According to LDA, SrAgBi (I4_1md) has an electronic density of states near the Fermi level (within about 0.2 eV) of 0.326 states/eV per atom.
At the r²SCAN level, CdBe3Se3Te (R3m) shows a V/N of 21 Å³ per atom.
At the r²SCAN+SOC level, CuAg3 (Pm-3m) (with the lattice vectors of PdAg3) shows an electronic density of states near the Fermi level (within about 0.2 eV) of 0.269 states/eV per atom.
At the PBEsol level, TaRu3Ge2 (P4/mmm) (uniaxial [001] strain of -1.6%) shows an a-axis lattice constant of 3.011 Å, a unit-cell edge length c of 9.302 Å, a density of 12.39 g cm⁻³, an average nearest-neighbor distance ⟨dNN⟩ of 2.601 Å, a shortest Ge nearest-neighbour distance of 2.566 Å and a longest Ge–neighbour distance in the first coordination sphere of 2.608 Å.
According to PBEsol, SiO2 (silica) (C2) (uniaxial [100] strain of +1.5%) has a computed energy band gap of 5.7 eV. Experimentally, unstrained SiO2 (amorphous, fused silica) has a band gap of 8.9 eV.
According to HSE06+D3(BJ), ZrMo2O8 (zirconium molybdate) (C2/m) has a computed direct gap Eg,dir of 4.757 eV.
At the HSE06 level, Sr4Cd (Pm-3m) shows an electronic density of states near the Fermi level (within about 0.2 eV) of 1.368 states/eV per atom, a stiffness matrix element C11 of 13.45 GPa, a stiffness matrix element C12 of 14.29 GPa and a stiffness matrix element C44 of 3.69 GPa.
At the SCAN+rVV10 level, BaSrPtO3 (C2/m) (remark: doubtful: it includes the strain energy of another functional's geometry) shows a formation energy from the elements of -2.3 eV/atom.
At the LDA level, ordered In0.5Al0.5As0.25Sb0.75 (Pmm2) shows a harmonic average of the effective mass of holes over crystal directions of 0.085 m_0, a G_VRH of 28.18 GPa, a polycrystalline Young's modulus (Hill) of 72.09 GPa, a polycrystalline Poisson's ratio ν (Hill average) of 0.279 and a HV (empirical estimate) of 4.255 GPa.
According to HSE06+D3(BJ), HfSSe (P3m1) ((0001)-plane biaxial strain: +2%, cell clamped out of plane) has a computed energy band gap of 1.2 eV.
According to rVV10, Ti2Sn3S7Se3 (P3m1) (+1.5% uniaxial strain along [11-20]) (remark: without LO-TO splitting) has a highest Γ-point phonon frequency of 338 cm-1.
At the SevenNet-l3i5 (machine-learned potential) level, SiS2 (silicon disulfide) (P6_322) shows a V/N of 29 Å³ per atom. Measurements on SiS2 (I-42d) find a volume of 21.34 Å³/atom (diffraction).